Computed values

In4AsP3 (space group Amm2) by DFT-HSE06 => lattice thermal conductivity along the most conductive direction at 300 K from the Boltzmann transport equation with HSE06 43.62 W/m·K
Sn$_5$Te$_6$ (space group C2/m), temperature: 300 by DFT-HSE06 (remark: without scattering by electrons; metallic, and in good metals electrons carry most of the heat; the lattice part leaves out scattering by electrons, so may be too high) => lattice thermal conductivity along the most conductive direction at 300 K from the Boltzmann transport equation with HSE06 1.29 W/m·K, direction-averaged LTC in the isotopically pure limit at 300 K (phonon BTE at the HSE06 level) 1.03 W/m·K, κ$_{lat}$ (a axis, 300 K, HSE06 BTE) 1.10 W/m·K, b-axis lattice thermal conductivity at 300 K (HSE06, phonon BTE) 0.93 W/m·K, lattice part of the thermal conductivity parallel to c at 300 K (Boltzmann transport theory, HSE06 hybrid DFT) 1.19 W/m·K
sphalerite ZnTe, temperature: 300 by DFT-HSE06 => lattice thermal conductivity along the most conductive direction at 300 K from the Boltzmann transport equation with HSE06 17.29 W/m·K, direction-averaged LTC in the isotopically pure limit at 300 K (phonon BTE at the HSE06 level) 17.94 W/m·K, four-phonon scattering fraction for heat-carrying phonons at 300 K (BTE, HSE06) 19.3 %, phonon MFP at 50% of cumulative κ$_L$ at 300 K from the HSE06 Boltzmann transport equation 344.2 nm, κ$_{lat}$ (a axis, 300 K, HSE06 BTE) 17.29 W/m·K, b-axis lattice thermal conductivity at 300 K (HSE06, phonon BTE) 17.29 W/m·K [measured: thermal conductivity 18 W/(m K) (300 K)]
ZnSnF6 (space group R-3) by DFT-HSE06 => lattice thermal conductivity along the most conductive direction at 300 K from the Boltzmann transport equation with HSE06 3.77 W/m·K
Cu2ZnSiS4 (space group Pc) by DFT-HSE06 => lattice thermal conductivity along the most conductive direction at 300 K from the Boltzmann transport equation with HSE06 5.25 W/m·K
ilmenite-type MgSnO$_3$ by DFT-HSE06 => lattice thermal conductivity along the most conductive direction at 300 K from the Boltzmann transport equation with HSE06 13.26 W/m·K
AgZn$_3$InS$_5$ (space group P1), temperature: 300 by DFT-HSE06 => lattice thermal conductivity along the most conductive direction at 300 K from the Boltzmann transport equation with HSE06 5.23 W/m·K, direction-averaged LTC in the isotopically pure limit at 300 K (phonon BTE at the HSE06 level) 4.69 W/m·K, four-phonon scattering fraction for heat-carrying phonons at 300 K (BTE, HSE06) 20.6 %, phonon MFP at 50% of cumulative κ$_L$ at 300 K from the HSE06 Boltzmann transport equation 202.4 nm, κ$_{lat}$ (a axis, 300 K, HSE06 BTE) 5.21 W/m·K, b-axis lattice thermal conductivity at 300 K (HSE06, phonon BTE) 4.31 W/m·K
GdVO4 (space group I41/amd), temperature: 300, grain: 20 by DFT-HSE06 (remark: without scattering by spins) => lattice thermal conductivity along the most conductive direction at 300 K from the Boltzmann transport equation with HSE06 8.89 W/m·K, direction-averaged LTC in the isotopically pure limit at 300 K (phonon BTE at the HSE06 level) 7.73 W/m·K, κ$_{lat}$ (a axis, 300 K, HSE06 BTE) 7.10 W/m·K, b-axis lattice thermal conductivity at 300 K (HSE06, phonon BTE) 7.10 W/m·K, lattice part of the thermal conductivity parallel to c at 300 K (Boltzmann transport theory, HSE06 hybrid DFT) 8.89 W/m·K [measured: thermal conductivity 8.5 W/(m K) (in the basal plane, 295 K, quasi-one-dimensional flash method), thermal conductivity 9.5 W/(m K) (single crystal, along c, undoped, approximate literature average)]
MgHg$_2$Se$_3$ (space group Imm2), temperature: 300 by DFT-HSE06 => lattice thermal conductivity along the most conductive direction at 300 K from the Boltzmann transport equation with HSE06 1.58 W/m·K, direction-averaged LTC in the isotopically pure limit at 300 K (phonon BTE at the HSE06 level) 1.26 W/m·K, four-phonon scattering fraction for heat-carrying phonons at 300 K (BTE, HSE06) 31.6 %, phonon MFP at 50% of cumulative κ$_L$ at 300 K from the HSE06 Boltzmann transport equation 61.9 nm, κ$_{lat}$ (a axis, 300 K, HSE06 BTE) 1.58 W/m·K, b-axis lattice thermal conductivity at 300 K (HSE06, phonon BTE) 0.88 W/m·K
AlSiAs (space group R3m), temperature: 300 by DFT-HSE06 => lattice thermal conductivity along the most conductive direction at 300 K from the Boltzmann transport equation with HSE06 68.60 W/m·K, direction-averaged LTC in the isotopically pure limit at 300 K (phonon BTE at the HSE06 level) 60.61 W/m·K, four-phonon scattering fraction for heat-carrying phonons at 300 K (BTE, HSE06) 9.9 %, phonon MFP at 50% of cumulative κ$_L$ at 300 K from the HSE06 Boltzmann transport equation 329.5 nm, κ$_{lat}$ (a axis, 300 K, HSE06 BTE) 68.60 W/m·K, b-axis lattice thermal conductivity at 300 K (HSE06, phonon BTE) 68.60 W/m·K
Ca$_3$Se$_2$S (space group Cc), temperature: 300 by DFT-HSE06 => lattice thermal conductivity along the most conductive direction at 300 K from the Boltzmann transport equation with HSE06 4.13 W/m·K, direction-averaged LTC in the isotopically pure limit at 300 K (phonon BTE at the HSE06 level) 3.96 W/m·K, four-phonon scattering fraction for heat-carrying phonons at 300 K (BTE, HSE06) 8.7 %, phonon MFP at 50% of cumulative κ$_L$ at 300 K from the HSE06 Boltzmann transport equation 26.0 nm, κ$_{lat}$ (a axis, 300 K, HSE06 BTE) 4.00 W/m·K, b-axis lattice thermal conductivity at 300 K (HSE06, phonon BTE) 3.58 W/m·K
SrCaMgAs$_2$ (space group Cmc2$_1$), temperature: 300 by DFT-HSE06 => lattice thermal conductivity along the most conductive direction at 300 K from the Boltzmann transport equation with HSE06 3.31 W/m·K, direction-averaged LTC in the isotopically pure limit at 300 K (phonon BTE at the HSE06 level) 2.68 W/m·K, four-phonon scattering fraction for heat-carrying phonons at 300 K (BTE, HSE06) 7.1 %, phonon MFP at 50% of cumulative κ$_L$ at 300 K from the HSE06 Boltzmann transport equation 22.3 nm, κ$_{lat}$ (a axis, 300 K, HSE06 BTE) 3.31 W/m·K, b-axis lattice thermal conductivity at 300 K (HSE06, phonon BTE) 2.07 W/m·K